Simulation summary

Tl2PbICl3 (#8) by AM05 → CBM effective mass 0.70 m_e
Fe (Fm-3m), at 5 GPa by vdW-DF2 (remark: doubtful) → cell volume per atom 10.7 Å³/atom; vs measured: Fe (Fm-3m) at ambient pressure: volume = 11.58 Å³/atom (diffraction)
LuScSe2 (R3m) by DFT (PBEsol) (remark: doubtful) → bare in-plane plasma frequency ωp,ab 2.349 eV
half-Heusler HfRhBi by r2SCAN meta-GGA → cell volume per atom 21.6 Å³/atom
LaIrAs (#109), ε_biax = -2% in the (100) plane by r2SCAN meta-GGA → calculated electronic band gap 0.00 eV; vs measured: unstrained LaIrAs (I41md): band gap = 0 eV (a metal, no gap)
LaRu2GeP (I4mm) by HSE06 hybrid DFT → bulk modulus B0 135 GPa
2H-SnS2 (#164) by HSE06+D3(BJ) → calculated electronic band gap 2.23 eV; vs measured: band gap = 2.29 eV (300 K, piezoreflectance)
MgHf3N4 (#221) by GAM → cell volume per atom 11.4 Å³/atom
ordered Cd0.4Zn0.6S0.6Te0.4 (#8) by DFT (PBEsol) → CBM effective mass 0.10 m_e
ErPtBi (#216), ε_biax = -2% in the (001) plane by WC → calculated electronic band gap 0.00 eV
Ti3Rh2Ag (P4/mmm) by HSE06 hybrid DFT (remark: doubtful: it includes the strain energy of another functional's geometry) → E_form -0.60 eV atom⁻¹
ZrHf2TaN4 (#10) by HSE06 hybrid DFT → calculated electronic band gap 0.00 eV
BaIrZnIn (#160) by DFT (PBEsol) → D(E) averaged from about 0.2 eV below to about 0.2 eV above EF 0.654 states/eV per atom, mean carrier speed at the Fermi energy 3.728 10⁵ m/s, isotropic shear modulus μ (Hill approximation) 19.00 GPa, E_Hill 51.42 GPa, elastic stiffness constant C11 103.0 GPa, elastic stiffness constant C12 61.67 GPa
Mo2BSi (#194), fixed Mo2BGe cell by r2SCAN meta-GGA → D(E) averaged from about 0.2 eV below to about 0.2 eV above EF 0.491 states/eV per atom
Co2HfSi2 (#139), +2.4% shear deformation between [100] and [001] by HSE06 hybrid DFT → calculated electronic band gap 0.00 eV
LiRhSSe (R3m) by WC → cell volume per atom 17.6 Å³/atom